## thallium(I) telluride in C2/c
B3LYP results
remark: it relaxed far from the starting structure
calculated Eg^dir: 1.73 eV

## cubic perovskite rubidium cobalt fluoride
PBE+D3 results
lattice parameter a: 4.145 Å
measured: a = 4.13 Å

## Ru4LaSb12 in Im-3
LDA results
rigidity modulus μ of the isotropic aggregate: 56.3 GPa
orientation-averaged Young's modulus: 145 GPa
isotropic Poisson's ratio: 0.286
C11: 221 GPa
C12: 58.4 GPa
C13: 58.4 GPa
measured: C11 167.6 GPa (single crystal, 77 K, ultrasound)

## bixbyite indium oxide in Ia-3
r²SCAN results
C33: 253 GPa
C44: 65.2 GPa
C66: 65.2 GPa